| formula | functional | remark | volume [Å³ per atom] | measured |
|---|---|---|---|---|
| bcc Au | DFT (PBEsol) | doubtful | 17 | Au (Fm-3m): volume = 16.96 Å³/atom (diffraction) |